Crystal  Space group  Case  expt.  Functional  Result
β-cristobalite-type GeO2  I-42d  -1.2% uniaxial strain along [001]  unstrained GeO2 (amorphous): density = 3.64 g/cm³  HSE06  lattice constant a 5.141 Å; lattice constant c 7.496 Å; density 3.508 g/cm³; mean distance to the nearest neighbour 1.737 Å; shortest distance from O to its first shell of neighbours 1.737 Å; longest distance from O to its first shell of neighbours 1.737 Å
ZrMo2O8  C2/c  -1% uniaxial strain along [100]  ZrMo2O8 (C2/c): a = 11.424, b = 7.93, c = 7.461 Å (single crystal, 293 K, single-crystal X-ray diffraction, on the paper's own axes); unstrained ZrMo2O8 (monoclinic, C2/c): density = 4.771 g/cm³ (powder, X-ray density, X-ray diffraction)  r²SCAN  lattice constant a 11.37 Å; lattice constant b 7.983 Å; lattice constant c 7.479 Å; density 4.747 g/cm³; mean distance to the nearest neighbour 1.827 Å; shortest distance from Mo to its first shell of neighbours 1.680 Å